Simulation summary

[DFT-PBE] orthorhombic Ga4Te3S (space group Cmmm): volume per atom = 27.3 A^3/atom
[HSE06@PBE] cubic ZnCd3Se4 (space group P-43m): calculated lowest direct bandgap = 1.559 eV
[DFT-r2SCAN] tetragonal NbTiSr2O6 (space group P4/mmm): electronic density of states near the Fermi level (within about 0.2 eV) = 0.197 states/eV per atom
[DFT-HSE06] tetragonal GeSiS4 (space group I-4), under uniaxial strain of +1.2% in the [110] direction: calculated lowest direct bandgap = 3.701 eV
[PBE+D3(BJ)] SbBiSe2Te (space group R3m): volume per atom = 28.8 A^3/atom
[LAK] orthorhombic CdNa2SiO4 (space group C222_1) (remark: doubtful): direction-averaged hole mass mh (harmonic mean) = 3.216 m_e
[MACE-MPA-0 (machine-learned potential)] monoclinic Ga2NAs (space group Cm): volume per atom = 17.2 A^3/atom
[DFT-PBE] monoclinic Ti3W4ZrSi8 (space group Pm), under uniaxial strain of -1.5% in the [100] direction: maximum first-shell bond length around silicon = 2.998 Å, average Poisson strain = 0.481 %
[rev-vdW-DF2] tetragonal Al2NaKTe4 (space group I422), under uniaxial strain of +3% in the [001] direction: volume per atom = 30.9 A^3/atom
[rev-vdW-DF2] trigonal CdBrI (space group P3m1): mass per unit volume = 5.418 g/cc, mean NN distance = 2.892 Å, cell parameter a = 4.156 Å, c lattice constant = 6.541 Å, ⟨d⟩ from the Cd site to its 6 NNs = 2.913 Å
[DFT-PBEsol] Se2MoO9 (space group Cmmm), at 9 GPa: calculated Eg = 0.00 eV
[PBE0@PBE] hexagonal MoSSe (space group P-6m2), under uniaxial strain of +1% in the [0001] direction: calculated Eg = 1.92 eV [measured: MoSSe (P3m1): optical gap 1.68 eV (film, 1 layer, photoluminescence)]
[DFT-PBEsol] tetragonal Al2Ir (space group P4/mmm), under uniaxial strain of +1.5% in the [110] direction: cell parameter a = 4.270 Å, c lattice constant = 2.793 Å, mass per unit volume = 8.028 g/cc, mean NN distance = 2.551 Å, minimum first-shell distance around Al = 2.551 Å, maximum first-shell bond length around aluminum = 3.056 Å
[DFT-r2SCAN] thortveitite-type magnesium pyroarsenate (space group C2/m), under uniaxial strain of +1% in the [100] direction (remark: doubtful): direction-averaged hole mass mh (harmonic mean) = 1.351 m_e
[PBEsol+D3] trigonal Ga2InAlO6 (space group P-3m1), -0.5% biaxial strain parallel to (0001): effective mass of electrons = 0.24 m_e
[DFT-PBE] ZrZnP (space group P-62m), on the lattice of ZrCoP: mean NN distance = 2.418 Å, ⟨d⟩ from the Zn site to its 12 NNs = 2.698 Å
[DFT-PBE] trigonal YLuO3 (space group P3m1), lattice parameters set to LaYO3 values (remark: doubtful): mean NN distance = 2.322 Å
[vdW-DF-C09] orthorhombic CuAuO4 (space group Amm2), pressurized to 4 GPa: electronic density of states near the Fermi level (within about 0.2 eV) = 0.574 states/eV per atom
[PBE+D3(BJ)] WSn2NbS8 (space group P3m1): heat of formation = -0.57 eV per atom
[SCAN] cubic sodium hexafluorogallate (space group Fm-3m), lattice parameters set to Na3InF6 values: effective mass of electrons = 0.57 m_e
[WC] vanadium disulfide, free-standing 2D crystal, +1.5% uniaxial strain along the shortest lattice vector: electronic density of states near the Fermi level (within about 0.2 eV) = 0.499 states/eV per atom, spin polarization around the Fermi energy = -14.38 %, largest on-site spin moment = 0.713 μB
[DFT-PBEsol] aluminum, +1% biaxial strain parallel to (001): volume per atom = 16.4 A^3/atom [measured: unstrained Al (Fm-3m): volume 16.41 Å³/atom (diffraction)]
[DFT-PBEsol] monoclinic Ga3PAs2 (space group Cm), Cm site ordering, fraction of unlike pairs = 44%: cell parameter a = 20.51 Å, unit cell dimension b = 3.950 Å, c lattice constant = 6.840 Å, mass per unit volume = 4.957 g/cc, mean NN distance = 2.395 Å, angle β between the conventional lattice vectors a and c = 109.4 deg
[HSE06@PBE] triclinic Hf4SO7 (space group P1): calculated lowest direct bandgap = 4.932 eV
[DFT-PBE] hexagonal Ga2Ca (space group P6/mmm), relaxed from P6/mmm (remark: doubtful: it includes the strain energy of another functional's geometry): heat of formation = -0.45 eV per atom [measured: Ga2Ca (P63/mmc): formation enthalpy -116 kJ/mol, or -0.402 eV per atom (give or take 0.05, at 298 K, by liquid-gallium solution calorimetry)]
[PBE+D3(BJ)] trigonal Sn4SSe5Te2 (space group P3m1), +3% biaxial strain parallel to (0001) (remark: doubtful): elastic strain energy = 11.00 meV/atom
[DFT (LDA)] monoclinic SnGeF8 (space group C2/m): effective mass of electrons = 0.58 m_e
[DFT-PBEsol] tetragonal InYN2 (space group P4/mmm) (remark: without LO-TO splitting): highest optical phonon frequency at Γ = 463 1/cm
[MEAM (force field)] hcp Co (space group P63/mmc): K0 = 195 GPa [measured: bulk modulus 181.5 GPa]
[PET-OMat-S (machine-learned potential)] monoclinic NbTa5C2N4 (space group Cm): Hill-averaged shear modulus GH = 169.6 GPa, Young's modulus (Voigt–Reuss–Hill average) = 426.2 GPa, ν (Hill average) = 0.257, aggregate compressional wave velocity VP = 6.393 km/s, shear sound speed (polycrystalline) = 3.657 km/s, Debye temperature from elastic constants = 531.9 K
[Stillinger-Weber (force field)] Cd2SeTe (space group P3m1): Hill-averaged shear modulus GH = 24.31 GPa, Young's modulus (Voigt–Reuss–Hill average) = 62.29 GPa, C11 = 80.78 GPa, C12 = 32.24 GPa, C13 = 28.68 GPa, C33 = 86.08 GPa
[DFT-PBEsol] tetragonal NbSeF2 (space group P4/mmm): electronic density of states near the Fermi level (within about 0.2 eV) = 0.485 states/eV per atom, average Fermi velocity = 4.949 10⁵ m/s, Hill-averaged shear modulus GH = 42.70 GPa, Young's modulus (Voigt–Reuss–Hill average) = 112.4 GPa, C11 = 246.7 GPa, C12 = 17.34 GPa